Simulation summary

Si₄VW (Cmmm), (010) surface plane, 7.8 Å thin film by optB88-vdW -> density of states N(E) averaged over approximately EF ± 0.2 eV 0.620 states/eV per atom
ordered Al₁.₅Ga₀.₅O₃ (Cm) by PBE0@PBE -> theoretical largest gap near EF 6.541 eV, theoretical energy of the lowest unoccupied state relative to the highest occupied state 6.541 eV; vs experiment: Al1.5Ga0.5O3 (alloy, R-3c): band gap 7.88 eV (film, XPS energy-loss onset)
WNbSi4 (I41/amd), (001) surface, 8.0 Å film by r2SCAN -> theoretical electronic band gap 0.0 eV
CNNbTa (R3m) by PBE -> density of states N(E) averaged over approximately EF ± 0.2 eV 0.292 states/eV per atom, average Fermi velocity 7.674 10⁵ m/s